Calculated properties

- Sc2N (P63mc): PET-MAD-S 1.6 (machine-learned potential) (remark: without LO-TO splitting) highest zone-center phonon 443 cm-1
- HfTaTi2N4 (Cmmm): DFT-PBEsol (remark: without LO-TO splitting) highest zone-center phonon 634 cm-1
- SrPb2O2Cl2 (C2/m): r²SCAN+rVV10 (remark: without LO-TO splitting) highest zone-center phonon 425 cm-1
- MgZnTe2 (P-4m2): DFT-PBEsol (remark: without LO-TO splitting) highest zone-center phonon 276 cm-1
- TiVGe4 (F222): DFT-PBEsol (remark: without LO-TO splitting) highest zone-center phonon 327 cm-1
- PtBiTe (Pmn21), uniaxial [001] strain of +2.4%: DFT-HSE06 (remark: without LO-TO splitting) highest zone-center phonon 157 cm-1
- CdSc2Se4 (P-42m), at the lattice parameters of CdGa2Se4: DFT-r2SCAN (remark: without LO-TO splitting) highest zone-center phonon 332 cm-1
- Ag2In2STe3 (C2), pressurized to 1.5 GPa: DFT-r2SCAN (remark: without LO-TO splitting) highest zone-center phonon 297 cm-1
- MgScGaO4 (Imma): DFT-r2SCAN (remark: without LO-TO splitting) highest zone-center phonon 711 cm-1
- Hg2SeTe (P3m1), +2.25% strain along the [1-100] axis, no transverse cell relaxation: Stillinger-Weber (force field) (remark: without LO-TO splitting) highest zone-center phonon 203 cm-1
- CdScAsS (R3m): AM05 (remark: without LO-TO splitting) highest zone-center phonon 332 cm-1
- HfZrTi2As2 (I4mm): DFT-r2SCAN (remark: without LO-TO splitting) highest zone-center phonon 358 cm-1
- h-BN (P63/mmc): DFT (LDA) (remark: doubtful: differences from other cells or methods may come from unequal k-meshes, smearings or other settings; without LO-TO splitting) highest zone-center phonon 1378 cm-1 [experiment: highest zone-centre phonon = 1367 cm⁻¹ (hexagonal, AA' stacking, infrared spectroscopy)]
- BeAg2TiSe4 (I-4), at 2 GPa: DFT-r2SCAN (remark: without LO-TO splitting) highest zone-center phonon 462 cm-1
- Nb2CrZn (P4/mmm), at the lattice parameters of Nb2MoZn: DFT-HSE06 (remark: without LO-TO splitting) highest zone-center phonon 249 cm-1
- Mn2CoGa (F-43m), (001)-plane biaxial strain: +1.2%: SevenNet-l3i5 (machine-learned potential) (remark: without LO-TO splitting) highest zone-center phonon 215 cm-1
- Ti4RhAu (P4/mmm): MACE-MPA-0 (machine-learned potential) (remark: without LO-TO splitting) highest zone-center phonon 315 cm-1
- Cu2SiO4 (I-42d), (001)-plane biaxial strain: -0.8%: DFT-r2SCAN (remark: without LO-TO splitting) highest zone-center phonon 895 cm-1
- TaSnSSe3 (P3m1): HSE06+D3(BJ) (remark: without LO-TO splitting) highest zone-center phonon 346 cm-1
- Ca2Rh (I4/mmm): DFT-PBEsol (remark: without LO-TO splitting) highest zone-center phonon 224 cm-1
- V7W (I4/mmm): PET-OMat-S (machine-learned potential) (remark: without LO-TO splitting) highest zone-center phonon 270 cm-1
- ScInS3 (P21/m), +1.5% strain along the [010] axis, no transverse cell relaxation: HSE06+D3 (remark: without LO-TO splitting) highest zone-center phonon 382 cm-1
- SeTe2 (P1): HSE06+D3 (remark: doubtful: the cells may differ in a second way, such as a distortion that only some of them made, so their differences needn't come from the stated change; without LO-TO splitting) highest zone-center phonon 197 cm-1
- Ga3B4P7 (I-4m2), (100)-plane biaxial strain: -1%: DFT-PBEsol (remark: without LO-TO splitting) highest zone-center phonon 712 cm-1